Benchmark for C6H6BiCl4N3 (P-1)

Volume
- calculated, r2SCAN+rVV10: 14.53 Å³/atom
- measured: 15.19 Å³/atom (200 K, diffraction)